First-principles data

We ran derived from a Pourbaix diagram (r²SCAN+U, with tabulated energies of ions and oxides) on Ni2ScSbO6 (R3) and found that its maximum Pourbaix decomposition energy per Ni atom at pH 14 from 0.6 to 1.5 V is 0.50 eV.